Calculated properties

[LDA] Ge2SiC in P3m1, 16 GPa (remark: doubtful): electronic DOS in a window of about ±0.2 eV centered on the Fermi energy = 0.253 states/eV per atom
[revPBE] RuNbO4 (ruthenium niobium oxide) in Cmmm, biaxially strained by +0.8% in the (100) plane: electronic DOS in a window of about ±0.2 eV centered on the Fermi energy = 0.641 states/eV per atom, spin polarization ratio near the Fermi energy = -16.60 %, largest on-site spin moment = 0.217 Bohr magnetons
[vdW-DF2] MnAs (manganese arsenide) in P6_3/mmc: net magnetic moment μ = 1.75 μB/atom; vs observed: saturation moment per atom = 1.7 μB (NiAs type, 0 K)
[vdW-DF-cx] elpasolite YNaCs2F6: electron effective mass m* = 0.45 m_0
[LDA] GaTe, sheet: average two-dimensional elastic modulus E2D = 62.26 N/m
[LAK] InGaAlP3 (indium gallium aluminum phosphide) in P3m1: hole conductivity effective mass (directional harmonic mean) = 0.369 m_0
[PBE+U] In2Fe4O9 in Pbam: length of lattice vector a = 8.461 Å, lattice constant b = 8.620 Å, lattice parameter c = 6.378 Å
[GGA-PBEsol] PtGe in F-43m: electronic DOS in a window of about ±0.2 eV centered on the Fermi energy = 0.424 states/eV per atom, average Fermi velocity = 9.416 10⁵ m/s
[GGA-PBE] GeTa2C2Sn in P3m1: ΔHf = 0.38 eV per atom
[GGA-PBEsol] Cr2Te3 (chromium telluride) in R-3, +2.4% uniaxial deformation along [0001]: largest on-site spin moment = 2.782 Bohr magnetons, energy relative to the unstrained structure = 1.774 meV/atom, uniaxial stress (tension positive) = 1.033 GPa; vs observed: unstrained Cr2Te3 (P-31c): ordered moment = 2.1 μB (for Cr, neutron diffraction)
[GGA-PBEsol] Ce2BiO2 (cerium bismuth oxide) in I4/mmm: volume per atom = 20.2 Å3/atom; vs observed: volume = 22.35 Å³/atom (diffraction)
[LDA] cubic perovskite ZrPbO3, starting symmetry: Pmmm (remark: doubtful: it includes the strain energy of another functional's geometry): ΔHf = -2.82 eV per atom
[GGA-PBE] BaSrZr2O6 (barium strontium zirconium oxide) in Cmmm: ρ_calc = 5.685 g/cc, average nearest-neighbor distance ⟨dNN⟩ = 2.238 Å, length of lattice vector a = 8.322 Å, lattice constant b = 8.376 Å, lattice parameter c = 4.219 Å, minimum nearest-neighbour distance for Zr = 2.100 Å
[HSE06@PBE] LiNbO3-type ZnGeO3, biaxially strained by -2% in the (0001) plane: computed E_gap = 3.68 eV
[r²SCAN] Al5GaN6 (aluminum gallium nitride) in P31m: ΔHf = -1.47 eV per atom
[HSE06@PBE] CaBaOSe in P4/mmm, 3 GPa: computed smallest direct gap = 3.146 eV